Calculated properties

With HSE, we obtain for cubic AgGaCr4S8 (#216) a computed band gap of 1.81 eV.

Calculations on hexagonal Ba5In2Al3Sn (#187) with r²SCAN yield a computed band gap of 0.00 eV.

With HSE, we obtain for triclinic Y16ZrRu15O48 (#2) a computed band gap of 0.00 eV.

Calculations on orthorhombic Ni2Te4Br (#63) with HSE yield a computed band gap of 0.00 eV.

With r²SCAN, we obtain for tetragonal Ni2Ir (#139) a computed band gap of 0.00 eV.

Calculations on rhombohedral Te7O6F30 (#148) with HSE yield a computed band gap of 4.77 eV.

With HSE, we obtain for orthorhombic KTb2CuS4 (#63) (remark: 4f levels left out) a computed band gap of 1.84 eV.

With r2SCAN+rVV10, we obtain for rutile zinc fluoride (spin-paired calculation) a computed band gap of 4.22 eV. When ZnF2 (P42/mnm) is measured, the band gap is 7.0 eV.

With DD-r2SCANH with spin-orbit coupling, we obtain for monoclinic CuAlTeS (#9) a computed band gap of 2.63 eV.

With PBE0, we obtain for orthorhombic Sr7Mg16HgO24 (#69) (spin-paired calculation) a computed band gap of 3.84 eV.

With r2SCAN+rVV10, we obtain for rhombohedral CsCl2F (#160) a computed band gap of 3.22 eV.

With HSE06+D3, we obtain for Zn2GeS4 (I-42m) a computed band gap of 3.77 eV.

With HSE, we obtain for monoclinic Na2In2GeSe6 (#9) a computed band gap of 2.37 eV. In the lab, it shows a band gap of 2.47 eV (powder, UV-vis-NIR diffuse reflectance).

With r2SCANh, we obtain for triclinic La17Bi6InO36 (#1) a computed band gap of 3.79 eV.

Calculations on Sc4TiN4 (R-3m) with HSE yield a computed band gap of 0.00 eV.

Calculations on monoclinic Ho2WO6 (#13) with HSE (remark: 4f levels left out) yield a computed band gap of 4.84 eV.

Calculations on triclinic Ag2HgGeTeS3 (#1) with r2SCAN+rVV10 yield a computed band gap of 0.90 eV.

Calculations on chalcopyrite copper gallium sulfide (#122) with DD-r2SCANH with spin-orbit coupling yield a computed band gap of 2.23 eV. In experiments on it, the band gap is 2.43 eV.

Calculations on CeCoSi (P4/nmm) with r²SCAN yield a computed band gap of 0.00 eV. In the lab, it shows a band gap of 0 eV (a metal, no gap).

With r²SCAN, we obtain for orthorhombic CsLaZnTe3 (#63) a computed band gap of 1.99 eV. Experiment gives it a band gap of 2.12 eV (orthorhombic, approximate).

With HSE, we obtain for Ge8Se7S (P-1) a computed band gap of 1.41 eV.

Calculations on Y2CS (R-3m) with HSE yield a computed band gap of 0.43 eV.

Calculations on SnTe7S8O32 (P1) with HSE yield a computed band gap of 3.77 eV.

Calculations on tetragonal PbMg28Cd2ZnO32 (#139) with r2SCANh yield a computed band gap of 3.38 eV.

With HSE, we obtain for monoclinic TlNbOBr4 (#5) a computed band gap of 1.78 eV.

Calculations on orthorhombic dysprosium(III) selenide (Dy2Se3) (#62) with HSE06+D3 (remark: 4f levels left out) yield a computed band gap of 0.78 eV.

Calculations on orthorhombic gallium tantalate (GaTaO4) (#30) with G0W0 with spin-orbit coupling yield a computed band gap of 5.50 eV. As measured, GaTaO4 (P2/c) has a band gap of 4.61 eV (powder, diffuse reflectance).

Calculations on tetragonal La5GeS4 (#87) with r2SCAN+rVV10 yield a computed band gap of 0.00 eV.

Calculations on orthorhombic Y2ZrO5 (#62) with HSEsol yield a computed band gap of 4.65 eV.

Calculations on orthorhombic K2NaGaAs2 (#72) with HSE yield a computed band gap of 1.70 eV.

With HSE, we obtain for monoclinic Ca15PbBi32O64 (#12) a computed band gap of 2.39 eV.

Calculations on orthorhombic RuGa2 (#70) with HSE yield a computed band gap of 0.59 eV. In the lab, it shows an optical gap of 0.85 eV (300 K, direct).